Calculated properties

r²SCAN run on Ni₃CoSi₄ (P2₁/m) finished: elastic shear modulus = 90 GPa, modulus of elasticity in tension = 234 GPa
r²SCAN+rVV10 run on Pd₃EuB (Pm-3m), (111) slab finished: surface energy = 1.20 J m-2
r²SCAN+rVV10, with faces that a learned potential relaxed and DFT didn't run on Y₃Ba₂S₆ (C2/m) finished: formation energy of a 5 nm nanoparticle from MLIP-relaxed slabs (no DFT relaxation) = -2.270 eV atom⁻¹
r²SCAN, against HSE06's band edges run on magnesium dimolybdate (MgMo₂O₇) (P2₁/c), native magnesium interstitial (Mgᵢ) finished: donor energy level below the bottom of the conduction band = 0.80 eV, deepest defect transition level, from the nearer of the VBM and CBM = 1.72 eV
HSE06 run on IrCaF₆ (R-3) finished: calculated bandgap = 2.10 eV
HSE06 run on GaInAg₂Se₄ (I-42m) finished: calculated Eg^dir = 0.81 eV, calculated band gap with SOC = 0.72 eV; vs measured: AgGa0.5In0.5Se2 (alloy, I-42d): band gap = 1.4 eV (optical transmission edge)
r²SCAN run on Hg₂PdK₃ (Pnma), (101) slab finished: work function φ = 2.05 eV
r²SCAN run on Ga₂Ag₆Ca (P4/mmm), (112) slab finished: surface energy = 0.87 J m-2
r²SCAN+U+rVV10 run on VSnO₄ (I4₁md) finished: volume per atom = 10.9 Å³/atom
r²SCAN run on BiGeTe₃ (P-31m) finished: total magnetic moment per atom = 0.00 μB per atom
HSE06 run on Sr17Cu18CdP18 (P-3m1) finished: total magnetic moment per atom = 0.00 μB per atom
the study of doping limits (r²SCAN, against HSE06's band edges) run on AgRbO (I4/mmm) finished: n-type doping limit below the CBM = -0.02 eV, p-type doping limit above the VBM = 0.13 eV